HSE06@PBE predicts that Zn$_{3}$STe$_{2}$ (Cm) has a theoretical band gap of 1.37 eV.
WC gives the (100) surface of AlNi$_{2}$Y$_{2}$ (Immm) (slab thickness = 8.3 Å) a theoretical band gap of 0.00 eV.
GGA-PBEsol gives the (110) surface of Ga$_{2}$ZrSc (Pmmm) (slab thickness = 4.8 Å) a theoretical band gap of 0.00 eV.
LAK gives the (110) surface of ScLuP$_{2}$ (P4/mmm) (slab thickness = 10.9 Å) a theoretical band gap of 0.00 eV.
HSE gives ordered Cd$_{0.25}$Zn$_{0.75}$S$_{0.75}$Se$_{0.25}$ (R3m) a theoretical band gap of 2.62 eV.
PBE+D3(BJ) predicts that a two-dimensional (2D) nanosheet of ZnPS$_{3}$ (C2/m) (3 monolayers) has a theoretical band gap of 2.09 eV. As measured, bulk ZnPS3 (C2/m) has an optical gap of 3.4 eV.
GGA-PBE predicts that the (010) surface of SiC (Cm) (slab thickness = 7.0 Å) has a theoretical band gap of 0.00 eV. Experiment gives bulk SiC (6H, P63mc) a band gap of 3.0 eV (300 K, indirect).
HSE06+D3(BJ)-ATM predicts that the (11$\bar{2}$0) surface of ordered In$_{0.8}$Ga$_{0.2}$P (R3m) (slab thickness = 4.1 Å) has a theoretical band gap of 2.52 eV. Measurements on bulk In0.8Ga0.2P (alloy, F-43m) find a band gap of 1.54 eV (single crystal, 300 K, direct, absorption).
HSE06@PBE gives ordered Mg$_{0.25}$Cd$_{0.5}$Zn$_{0.25}$Te$_{0.75}$S$_{0.25}$ (P1) a theoretical band gap of 1.93 eV.
GGA-PBE gives the (001) surface of α-MoSi$_{2}$ (slab thickness = 7.9 Å) a theoretical band gap of 0.00 eV.
GLLB-SC predicts that a two-dimensional (2D) nanosheet of orthorhombic GeSe (3 monolayers) has a theoretical band gap of 1.64 eV. As measured, GeSe (Pnma) has a band gap of 1.26 eV (nanostructure, 4 layers, diffuse reflectance).
GGA-PBE gives K2TaNbO6 (P4/mmm) a theoretical band gap of 1.65 eV. As measured, KTa0.5Nb0.5O3 (alloy) has a band gap of 3.6 eV.
r²SCAN predicts that the (11$\bar{2}$0) surface of CuPt-ordered In$_{0.5}$Ga$_{0.5}$Sb (slab thickness = 4.5 Å) has a theoretical band gap of 1.27 eV. Measurements on bulk In0.5Ga0.5Sb (alloy, F-43m) find a band gap of 0.34 eV.
PBE+D3(BJ) gives a two-dimensional (2D) nanosheet of ordered In$_{0.5}$Ga$_{0.5}$S (R3m) (2 monolayers) a theoretical band gap of 1.48 eV.
GGA-PBE predicts that calcite CaCO3 (R-3c) has a theoretical band gap of 4.98 eV.
PBE0@PBE predicts that the (11$\bar{2}$0) surface of AlIn$_{2}$P$_{2}$As (P3m1) (slab thickness = 8.3 Å) has a theoretical band gap of 2.69 eV.
GGA-PBE predicts that a (11$\bar{2}$0) thin film of Ga$_{2}$Y (thickness: approx. 8 Å) has a theoretical band gap of 0.00 eV.
r²SCAN predicts that MnCdCl$_{4}$ (C2/m) has a theoretical band gap of 2.98 eV.
GGA-PBE gives wurtzite BeO (P6$_{3}$mc) a theoretical band gap of 7.43 eV. As measured, BeO (P63mc) has a band gap of 10.6 eV.
GGA-PBEsol gives α-AlF3 (R-3c) a theoretical band gap of 7.70 eV. In the lab, it shows a band gap of 11.0 eV (approximate value).
LDA predicts that the (10$\bar{1}$0) surface of ordered Mg$_{0.5}$Zn$_{0.5}$Se (P6$_{3}$mc) (slab thickness = 3.6 Å) has a theoretical band gap of 2.42 eV.
LDA predicts that the (100) surface of alpha-NaN$_{3}$ (slab thickness = 14.8 Å) has a theoretical band gap of 4.01 eV.
HSE predicts that the (110) surface of AlSb (F$\bar{4}$3m) (slab thickness = 8.8 Å) has a theoretical band gap of 1.38 eV. In experiments on bulk AlSb (zincblende, F-43m), the band gap is 1.6 eV (0 K).
HSE predicts that ReK$_{2}$ICl$_{5}$ (I4mm) has a theoretical band gap of 2.72 eV.